Within PW91, lanthanum mononitride in Fm-3m (lattice fixed to that of LaO) is found to have a density of states within about 0.2 eV of the Fermi energy of 0.165 states/eV per atom, a Fermi velocity averaged over the Fermi surface of 3.810 10⁵ m/s, a Hill shear modulus of 78.49 GPa, an aggregate Young's modulus Y (VRH) of 203.0 GPa, a single-crystal elastic constant C11 of 290.9 GPa and a single-crystal elastic constant C12 of 99.70 GPa. LiCuCl2 in R-3m (at 3 GPa) was studied in DFT-r2SCAN, where its a-axis length equals 3.562 Å, its c lattice constant equals 17.17 Å, its crystallographic density D<sub>x</sub> equals 3.733 g/cm³, its average nearest-neighbor distance equals 2.505 Å, its shortest bond length from Cl to its first coordination sphere equals 2.505 Å and its first-shell Cl bond distance (max.) equals 2.506 Å. Within PET-OMat-S (machine-learned potential), TiV<sub>2</sub> in Fd-3m ([111] axis strained uniaxially by -0.75%) is found to have a cell volume per atom of 15 A^3/atom. Within PET-OMat-S (machine-learned potential), Pb2ZrTiO6 in Pmm2 is found to have a cell volume per atom of 14 A^3/atom. Within GLLB-SC, KBaTiBiO<sub>6</sub> in F-43m (pressurized to 12 GPa) is found to have an average electron effective mass of 0.41 m₀. WMoS<sub>3</sub>Se in P3m1 (ε<sub>biax</sub> = -1% in the (0001) plane) was studied in GFN1-xTB (tight binding) (remark: doubtful: it relaxed to a cell whose proportions differ from the given one's by over 8%), where its cell volume per atom equals 17 A^3/atom. Pt<sub>3</sub>Ni<sub>5</sub>Ge<sub>3</sub>Si<sub>5</sub> in Pm (ε<sub>biax</sub> = +1% in the (001) plane) was studied in SevenNet-l3i5 (machine-learned potential), where its elastic strain energy equals 1.316 meV atom⁻¹ and its average in-plane stress (tensile positive) equals 1.517 GPa. Within DFT-r2SCAN, Ga<sub>5</sub>P<sub>3</sub>As<sub>2</sub> in R3m (remark: doubtful: it includes the strain energy of another functional's geometry) is found to have a formation energy per atom of -0.5 eV atom⁻¹. Na<sub>2</sub>TaNbO<sub>6</sub> in R3 (ε<sub>biax</sub> = +3% in the (0001) plane) was studied in DFT-PBE, where its cell volume per atom equals 13 A^3/atom. Within DFT-PBE, Sr2Fe2OS2F2 in I4/mmm (spins ferromagnetic) is found to have an a-axis length of 4.029 Å, a c lattice constant of 18.27 Å, a crystallographic density D<sub>x</sub> of 4.536 g/cm³ and an average nearest-neighbor distance of 2.359 Å. In the lab, Sr2Fe2OS2F2 (tetragonal layered oxychalcogenide, I4/mmm) shows a = 4.036, c = 17.991 Å (300 K, neutron powder diffraction). AuIn<sub>2</sub> in R3m was studied in DFT-PBE, where its a-axis length equals 3.692 Å, its c lattice constant equals 18.99 Å, its crystallographic density D<sub>x</sub> equals 9.478 g/cm³ and its average nearest-neighbor distance equals 2.877 Å. In experiments on AuIn2 (Fm-3m), the density is 10.3 g/cm³. Within DFT-PBEsol, Zr<sub>2</sub>Nb<sub>3</sub>N<sub>5</sub> in R-3m (pressurized to 20 GPa) is found to have a calculated energy band gap of 0.0 eV. Ca<sub>2</sub>CrReO<sub>6</sub> in Fm-3m was studied in MACE-MPA-0 (machine-learned potential), where its cell volume per atom equals 12 A^3/atom. Within RPBE, HfTi<sub>2</sub>TaSi<sub>4</sub> in Pmmm (remark: doubtful: it includes the strain energy of another functional's geometry) is found to have a formation energy per atom of -0.4 eV atom⁻¹. Within PBEsol+D3(BJ), Al<sub>4</sub>PAs<sub>3</sub> in Pmm2 (ε<sub>biax</sub> = -0.8% in the (001) plane) (remark: doubtful) is found to have a harmonic mean of the directional hole effective masses of 0.270 m₀. HfTi3O8 in Cmmm (+1.5% biaxial strain in the (010) plane, other dimensions held) was studied in CHGNet 0.3.0 (machine-learned potential), where its elastic strain energy equals 8.830 meV atom⁻¹ and its average in-plane stress (tensile positive) equals 8.318 GPa. WMo2 in P-3m1 was studied in DFT (LDA) (remark: without LO-TO splitting), where its highest-frequency Γ mode without LO–TO splitting equals 244 1/cm. Within DFT-PBEsol, Sn<sub>2</sub>GeSiO<sub>8</sub> in Cmmm ([010] axis strained uniaxially by -1%) is found to have a cell volume per atom of 10 A^3/atom. Within DFT-PBE, GeSi<sub>2</sub>O<sub>6</sub> in C222 is found to have a cell volume per atom of 15 A^3/atom. An atomically thin sheet of As<sub>4</sub>S<sub>3</sub>Se<sub>3</sub> was studied in PBE+D4, where its calculated energy band gap equals 0.9 eV. SnGeTe2 in R-3m (+2% biaxial strain in the (11-20) plane) was studied in MACE-MPA-0 (machine-learned potential), where its cell volume per atom equals 31 A^3/atom. SnCdGe2N4 in Cm (on the lattice of SnZnGe2N4) was studied in PBE0@PBE, where its calculated energy band gap equals 1.4 eV. Within DFT-PBE, Y<sub>2</sub>TaNbO<sub>8</sub> in C2 is found to have a calculated energy band gap of 3.7 eV. rutile tungsten(IV) oxide (ε<sub>biax</sub> = -0.8% in the (001) plane) was studied in DFT-PBEsol, where its calculated energy band gap equals 0.0 eV. Within SCAN, iron monosilicide in P2<sub>1</sub>3 (lattice fixed to that of RuSi) is found to have a density of states within about 0.2 eV of the Fermi energy of 0.770 states/eV per atom, a spin polarisation near the Fermi level of -45.23 % and a largest local spin magnetic moment μ<sub>spin</sub> of 2.008 μB. Within DFT-PBE, SnSi<sub>11</sub> in Cm ([001] axis strained uniaxially by -1.5%) is found to have a harmonic mean of the directional hole effective masses of 0.213 m₀, an elastic strain energy of 2.213 meV atom⁻¹ and a uniaxial stress (tension positive) of -2.224 GPa. Within DFT-PBEsol, InBAsSb in R3m (pressurized to 1 GPa) is found to have a cell volume per atom of 20 A^3/atom. TiTaW<sub>2</sub> in Pmmm was studied in DFT-PBEsol, where its cell volume per atom equals 16 A^3/atom. Within DFT-r2SCAN, Mg2CrMoO8 in I-4m2 (remark: doubtful) is found to have a harmonic mean of the directional hole effective masses of 7.690 m₀. Within DFT-r2SCAN, PtNiCu2Al4 in Pmm2 (+4.5% shear strain between [001] and [010]) is found to have a density of states within about 0.2 eV of the Fermi energy of 0.239 states/eV per atom. NiAgIn<sub>3</sub> in P3m1 (ε<sub>biax</sub> = +1% in the (10-10) plane) was studied in DFT (LDA), where its density of states within about 0.2 eV of the Fermi energy equals 0.303 states/eV per atom. Within DFT-PBE, PbHg<sub>3</sub>Se<sub>2</sub>Te<sub>2</sub> in R3m (lattice fixed to that of PbCd<sub>3</sub>Se<sub>2</sub>Te<sub>2</sub>) is found to have an average nearest-neighbor distance of 2.977 Å and a mean distance d<sub>avg</sub> of the 6 nearest atoms from the Hg site of 2.995 Å.